DFT results

InYN2 in R-3m was studied in DFT-PBE, where its directional harmonic mean hole mass ⟨1/mh*⟩⁻¹ equals 0.625 m₀.
Within PET-OMAD-S+D3(BJ) (machine-learned potential), 1T-HfS2 is found to have an arithmetic mean of the Voigt and Reuss shear moduli of 33.03 GPa, a Young's modulus E in the Hill approximation of 81.06 GPa, an elastic stiffness coefficient c11 of 143.0 GPa, an elastic stiffness coefficient c12 of 27.76 GPa, an elastic stiffness coefficient c13 of 21.56 GPa and an elastic stiffness coefficient c33 of 58.49 GPa.
Within DFT (LDA), PtBaAs in P63/mmc is found to have a theoretical density of 9.034 g cm⁻³, an average nearest-neighbor distance ⟨dNN⟩ of 2.785 Å, a cell length a of 4.273 Å, a lattice constant c of 9.468 Å and an average distance from Ba to its 12 nearest neighbors of 3.419 Å.
Within rev-vdW-DF2, a two-dimensional (2D) nanosheet of MoTe2 (2L, θ = 180°, Te-over-hollow registry) is found to have an electron affinity (EA) of 4.0 eV.
Within PET-OMAD-S (machine-learned potential), Pd2SiGe in Pmc21 (1 + 1 superlattice) is found to have a cell volume per atom of 15 A^3/atom.
Within DFT-PBEsol, W4GeSi7 in Imm2 is found to have a DOS within ~0.4 eV of EF of 0.143 states/eV per atom.
Within MS2, AlWNbC in P63mc is found to have a DOS within ~0.4 eV of EF of 0.412 states/eV per atom.
Cd4S2TeSe in Pm (1 + 1 superlattice) was studied in DFT-PBE (remark: doubtful: it includes the strain energy of another functional's geometry), where its ΔEf equals -0.5 eV/atom.
A sheet of NbS2 (two layers, turned 180°, S over S) was studied in PBE+D3(BJ), where its cell length a equals 3.327 Å, its average nearest-neighbor distance ⟨dNN⟩ equals 2.468 Å, its z_max − z_min of the atomic positions equals 9.447 Å and its centre-to-centre interlayer spacing equals 6.338 Å.
Zn6SSe5 in Cm was studied in PET-OMat-S (machine-learned potential), where its cell volume per atom equals 23 A^3/atom.
Within PW91, perovskite CdCsF3 is found to have a theoretical Eg of 3.3 eV.
Hf4CN in I-4m2 was studied in DFT-PBE, where its DOS within ~0.4 eV of EF equals 0.440 states/eV per atom.
Within DFT-PBE, HfSiO4 in P21/c is found to have a cell volume per atom of 10 A^3/atom. In the lab, HfSiO4 (I41/amd) shows a volume of 10.73 Å³/atom (diffraction).
Within DFT-PBEsol, AlInNSb in P3m1 is found to have a cell volume per atom of 21 A^3/atom.
Within MACE-MPA-0 (machine-learned potential), NiCuPt4Fe2 in P4/mmm (1/1 SL) (remark: not the ground state) is found to have an elastic stiffness coefficient c44 of 107.3 GPa, a Poisson's ratio (Voigt–Reuss–Hill average) of 0.328, a longitudinal acoustic velocity (polycrystalline average) of 4.632 km s⁻¹, a speed of sound (shear waves, polycrystal) of 2.342 km s⁻¹ and a ΘD (elastic) of 325.3 K.
Within DFT-PBE, a two-dimensional (2D) nanosheet of TiSe2 (bilayer, parallel stacking, Se over Se) is found to have a theoretical lowest direct bandgap of 0.696 eV.